Simulation summary

crystal & space group & case & method & remark & electron affinity [eV] & measured \\
\hline
GaAl3S6 & Cm & (010) surface, 5.4 Å film & HSE06@PBE & - & 3.77 & - \\
Nb2S5 & Pmmn & isolated sheet, 1 layer & r2SCAN+D3(BJ) & - & 5.78 & - \\
GeP & C2/m & sheet, 1 layer & revPBE+D3(BJ) & doubtful: the result may owe much to the strain of another method's geometry & 4.08 & - \\
α-SnSe & Pnma & isolated sheet, 2 layers & r2SCAN+rVV10 & - & 3.50 & SnSe (orthorhombic (GeS-type, Pnma)): electron affinity = 4.03 eV ((100) face, photoemission plus optical absorption) \\
Sr2HfRuO6 & I4/m & (100) surface, 5.7 Å film & GGA-PBE & - & 3.85 & - \\
HgMgTe2 & R3m & (11-20) surface, 9.2 Å film & GGA-PBEsol & - & 4.07 & - \\
Ge2SbInS5 & P3m1 & isolated sheet, 2 layers & DFT-LDA & doubtful & 4.94 & - \\
Sn2GeSe6 & - & isolated sheet & PBE+D3(BJ) & - & 5.37 & - \\
GaAlO3 & R-3 & (0001) surface, 13.3 Å film & GGA-PBE & - & 2.80 & - \\
AlP & - & (110) film, about 12 Å thick & HSE06@PBE & - & 4.27 & - \\
β-Si3N4 & - & (0001) surface, 7.3 Å film & r2SCAN+D4 & - & 3.54 & Si3N4 (amorphous): electron affinity = 2.1 eV \\
W2S3Se & P2/m & isolated sheet, 4 layers & PBE0@PBE & - & 3.19 & - \\